La₂ZnHfO₆ [Fm3̄m] by MACE-MPA-0 (machine-learned potential) -> lowest optical phonon at the zone centre (negative if imaginary) -270.6 cm⁻¹
MoCSi [I4mm], +1.6% biaxial strain in the (001) plane by DFT-PBEsol -> lowest optical phonon at the zone centre (negative if imaginary) 149.4 cm⁻¹
HfTi3Si2Ge2 [Pmmm] by PET-OMat-S (machine-learned potential) -> lowest optical phonon at the zone centre (negative if imaginary) -72.15 cm⁻¹
Ge₃S₂Se [I4/mmm] by PET-OMat-S (machine-learned potential) -> lowest optical phonon at the zone centre (negative if imaginary) -128.7 cm⁻¹
TaNbV2O10 [Pm], -1.2% biaxial strain in the (100) plane by DFT-PBEsol -> lowest optical phonon at the zone centre (negative if imaginary) 32.03 cm⁻¹, mean electronic relative permittivity 5.511, long-wavelength refractive index (mean over directions) 2.348
Al₂NP [P3m1], +2.4% uniaxial strain along [1-100] by DFT-PBE (remark: doubtful: the k-mesh, or the interpolation on it, may be too coarse) -> lowest optical phonon at the zone centre (negative if imaginary) 146.2 cm⁻¹
2H delafossite CuAlO₂, -3.6% biaxial strain in the (0001) plane by DFT-PBE -> lowest optical phonon at the zone centre (negative if imaginary) 77.01 cm⁻¹
LiNbO3-type MgSnO₃, -1% uniaxial strain along [0001] by PET-OMat-S (machine-learned potential) -> lowest optical phonon at the zone centre (negative if imaginary) 179.0 cm⁻¹
BiScAlN₃ [P3m1] by PET-MAD-S 1.6 (machine-learned potential) -> lowest optical phonon at the zone centre (negative if imaginary) 61.47 cm⁻¹
ordered Ge₀.₉Si₀.₁ [I4̄m2], +3.6% shear strain between [001] and [100] by DFT-PBEsol -> lowest optical phonon at the zone centre (negative if imaginary) 60.70 cm⁻¹
ordered InP₀.₅As₀.₅ [P4̄m2], at 2 GPa by GFN1-xTB (tight binding) -> lowest optical phonon at the zone centre (negative if imaginary) 13.06 cm⁻¹
ordered Mg₀.₇₅Zn₀.₂₅O [Pmmm], -2% uniaxial strain along [100] by DFT-PBEsol -> lowest optical phonon at the zone centre (negative if imaginary) 159.2 cm⁻¹, mean electronic relative permittivity 3.606
Y2ZrNb [Pmm2] by PET-MAD-S 1.6 (machine-learned potential) (remark: doubtful: it relaxed to a cell whose proportions differ from the given one's by over 8%) -> lowest optical phonon at the zone centre (negative if imaginary) 40.60 cm⁻¹
rutile TiO₂ [P4₂/mnm], -1.5% biaxial strain in the (100) plane by DFT-r2SCAN -> lowest optical phonon at the zone centre (negative if imaginary) 102.8 cm⁻¹
InN, -3% biaxial strain in the (10-10) plane by GFN1-xTB (tight binding) -> lowest optical phonon at the zone centre (negative if imaginary) 65.09 cm⁻¹
ScSbSeTe2, sheet by DFT-PBEsol -> lowest optical phonon at the zone centre (negative if imaginary) 53.17 cm⁻¹
Te₃MoO₁₂ [Im3̄m] by MACE-MPA-0 (machine-learned potential) -> lowest optical phonon at the zone centre (negative if imaginary) -171.1 cm⁻¹
Al₃B₃N₄Sb₂ [Cm] by PET-OMAD-S (machine-learned potential) -> lowest optical phonon at the zone centre (negative if imaginary) -77.96 cm⁻¹
ordered Ta₀.₂₅Nb₀.₇₅P [Pmm2] by DFT-r2SCAN -> lowest optical phonon at the zone centre (negative if imaginary) 86.81 cm⁻¹
GeGaSbS₄ [I4̄m2] by SevenNet-l3i5 (machine-learned potential) -> lowest optical phonon at the zone centre (negative if imaginary) -187.7 cm⁻¹
TaTiSi2 [Cmmm] by PET-OMAD-S (machine-learned potential) -> lowest optical phonon at the zone centre (negative if imaginary) -58.59 cm⁻¹
InAlNSb [P3m1] by PBE+D3(BJ) -> lowest optical phonon at the zone centre (negative if imaginary) 60.33 cm⁻¹
alpha-Li₃N by DFT-PBEsol -> lowest optical phonon at the zone centre (negative if imaginary) -96.71 cm⁻¹
NbVN2 [Pmm2], +1.6% biaxial strain in the (001) plane by DFT-PBE -> lowest optical phonon at the zone centre (negative if imaginary) 253.3 cm⁻¹
BaSb₂ [P6/mmm] by PBE+D3 -> lowest optical phonon at the zone centre (negative if imaginary) -62.63 cm⁻¹
TiAlAs₂ [P4̄m2] by SevenNet-l3i5 (machine-learned potential) -> lowest optical phonon at the zone centre (negative if imaginary) 61.49 cm⁻¹
NiAs-type ScTe [P63/mmc], +3% biaxial strain in the (0001) plane by DFT-PBEsol -> lowest optical phonon at the zone centre (negative if imaginary) 119.1 cm⁻¹
NbMoCo6 [P-6m2] by PET-OMat-S (machine-learned potential) -> lowest optical phonon at the zone centre (negative if imaginary) 122.9 cm⁻¹
ordered Zr₀.₅Ti₀.₅H [Pmm2] by PET-OMat-S (machine-learned potential) -> lowest optical phonon at the zone centre (negative if imaginary) 62.44 cm⁻¹
BaTiO₃ [Amm2], +1% biaxial strain in the (001) plane by DFT-PBEsol -> lowest optical phonon at the zone centre (negative if imaginary) -153.0 cm⁻¹, mean electronic relative permittivity 6.096, long-wavelength refractive index (mean over directions) 2.469 [experimental value: unstrained BaTiO3 (orthorhombic, Amm2): refractive index = 2.395 (at 589 nm, least principal value); unstrained BaTiO3 (tetragonal perovskite, P4mm): electronic permittivity = 5.3 (single crystal, ellipsometry)]
wurtzite ZnTe [P6₃mc] by DFT-r2SCAN -> lowest optical phonon at the zone centre (negative if imaginary) 43.37 cm⁻¹
Cd2SeTe [R3m] by vdW-DF2 -> lowest optical phonon at the zone centre (negative if imaginary) 27.13 cm⁻¹